Calculated properties

According to r²SCAN+D3(BJ), BP (F-43m, No. 216) (at the lattice parameters of BAs) has a theoretical band gap of 1.60 eV. When unstrained BP (F-43m) is measured, the band gap is 2.0 eV (300 K).

At the PBEsol on HSE06 bands + spin-orbit coupling level, AuCs (Pm-3m, No. 221) (under biaxial strain of -1.2% in the (110) plane) shows an electron mobility at 300 K (mean over directions) of 189.4 cm²/(V s), an electron mobility at 300 K (in the strained plane, on average) of 190.6 cm²/(V s), an electron mobility at 300 K (normal to the strained plane) of 187.1 cm²/(V s), a hole mobility at 300 K (mean over directions) of 460.3 cm²/(V s), a hole mobility at 300 K (in the strained plane, on average) of 469.8 cm²/(V s) and a hole mobility at 300 K (normal to the strained plane) of 441.3 cm²/(V s).

At the AM05 level, wolframite InTaO4 (P2/c) shows a mean electron mass of 1.00 m_e.

According to EAM (force field), Au (Fm-3m) has a volume of 16.8 Å³/atom. When Au (Fm-3m) is measured, the volume is 16.88 Å³/atom (293 K, diffraction).

According to GGA-PBEsol, K2Te (Fm-3m, No. 225) has a mean electron mass of 0.29 m_e.

According to GGA-PBE, ordered Ta0.5Nb0.5Si (Fm-3m, No. 225) has a volume of 15.7 Å³/atom.

At the PET-OMAD-S (machine-learned potential) level, wurtzite BN (at 4 gigapascals) shows a bulk modulus of 385 GPa. Measurements on BN (wurtzite, P63mc) at ambient pressure find a bulk modulus of 375 GPa.

At the GGA-PBEsol level, AuCu3-type ScIn3 (Pm-3m) (remark: doubtful) shows a mean Fermi velocity of 5.945 10⁵ m/s.